Computed values

Ti4CoNiCu2 (P21/m), 2:2 superlattice / DFT (PBE) / mean distance from Co to its 14 nearest neighbours 2.750 Å / mean distance from Ni to its 14 nearest neighbours 2.773 Å
BiSbSeTe2, ultrathin sheet, double layer, interlayer rotation 180°, Te at the Se top site / HSE03 / theoretical smallest direct gap 0.795 eV
palladous chloride (C2/c) / GLLB-SC / theoretical band gap 1.76 eV
MgCdPbZnTe4 (Cm), 1:1 superlattice / DFT (PBE) / density 5.329 g/cm³ / mean distance to the nearest neighbour 2.791 Å / lattice constant a 16.04 Å / lattice constant b 4.625 Å / lattice constant c 7.754 Å / β of the conventional cell 94.97 °
Bi2Se2Te, ultrathin sheet, 2L, parallel, top-layer Se over bottom-layer Te / r2SCAN+D3(BJ) / binding energy of the two layers 0.315 J/m²
SnMgSiGeN4 (Pm), 2:2 superlattice / PET-OMAD-S (machine-learned potential) / energy of formation -0.50 eV per atom
SrNaInHg (P4/nmm), 1:1 superlattice / PET-OMat-S (machine-learned potential) / energy of formation -0.31 eV per atom
Co2Pd2GeSi3 (Pm) / SevenNet-0 (machine-learned potential) / shear modulus (Hill average) 45.51 GPa / Young's modulus (Hill average) 125.3 GPa / highest zone-centre vibration of the computed cell 394.7 cm⁻¹
ordered Ba0.5Sr0.5Hf0.5Zr0.5O3 (R-3m), 2:2 superlattice / HSE06@PBE / theoretical band gap 5.28 eV
Ca3Pb (Pm-3m) / AM05 (remark: doubtful: it includes the strain energy of another functional's geometry) / energy of formation -0.37 eV per atom
titanium(IV) selenide, ultrathin sheet / rev-vdW-DF2 / energy of formation -1.07 eV per atom
PbSnSSe (P4/mmm) / DFT (PBE) / theoretical band gap 0.00 eV
LaScTaNbO8 (I-4), 1:1 superlattice / DFT (PBEsol) / volume 12.2 Å³ per atom
yttrium orthoniobate (P2/c) / MACE-MPA-0 (machine-learned potential) / shear modulus (Hill average) 59.61 GPa / Young's modulus (Hill average) 156.9 GPa / highest zone-centre vibration of the computed cell 756.2 cm⁻¹ / Poisson's ratio (Hill average) 0.317 / longitudinal speed of sound in a polycrystal 6.446 km/s / transverse speed of sound in a polycrystal 3.340 km/s
tungsten(IV) sulfide (P63/mmc) / DFT-LDA / volume 17.1 Å³ per atom [measured: volume = 17.68 Å³/atom (diffraction)]
ordered Ga0.75Al0.25P0.5Sb0.25As0.25 (Cm), 3:3 superlattice / r2SCAN meta-GGA / energy of formation -0.41 eV per atom